First-principles data

With DFT (r2SCAN), we obtain for an isolated Nb impurity in scandium hafnium nitride (ScHf5N4) in C2/m a Nb solution enthalpy of 0.48 eV, an enthalpy of solution of Nb at saturation of 0.48 eV and a Nb-induced volume change per dopant atom of -2.8 Å^3. Calculations on BaCa(CO3)2 in P321 with r2SCAN+rVV10 yield an average volume per atom of 13.1 Å3/atom. Experiment gives it a volume of 13.41 Å³/atom (diffraction). Calculations on ZrVFe intermetallic in Amm2 with DFT (r2SCAN) yield a lowest antisite pair formation energy of -0.14 eV. With hybrid DFT (HSE06), we obtain for Ga7Ru(BF4)8 in P1 a theoretical band gap Eg of 3.07 eV. With DFT (r2SCAN), we obtain for a (10-10)-oriented Ti2ZnN MAX phase surface a surface formation energy of 1.77 J/m^2. Calculations on a neutral missing selenium atom in CuGeAsSe in R3m (Se-rich) with DFT (r2SCAN) yield a formation energy E_f of 1.80 eV. Calculations on the (100) surface of BeCdSn2As4 in I-4 with RPBE yield a ΔE_CO* (RPBE) of -0.65 eV. Calculations on a (001)-oriented Cu8Mg4Ge4Te15Cl surface in Cm with DFT (PBEsol) yield a surface formation energy of 0.33 J/m^2. Calculations on hafnium beryllium boride (HfBeB) in P6_3/mmc with DFT (r2SCAN) yield a total magnetic moment per atom of 0.00 μ_B/atom. Calculations on Sc2GeSe in I4_1/amd with DFT (r2SCAN) yield a heat of formation of -1.43 eV per atom. Calculations on the (110) surface of Mg2GeN2 in P42/mbc with DFT (PBEsol) yield a surface formation energy of 0.93 J/m^2. With DFT (r2SCAN), we obtain for the (001) surface of RbTiWO5F in Ima2 (remark: may be polar) a surface formation energy of 0.83 J/m^2.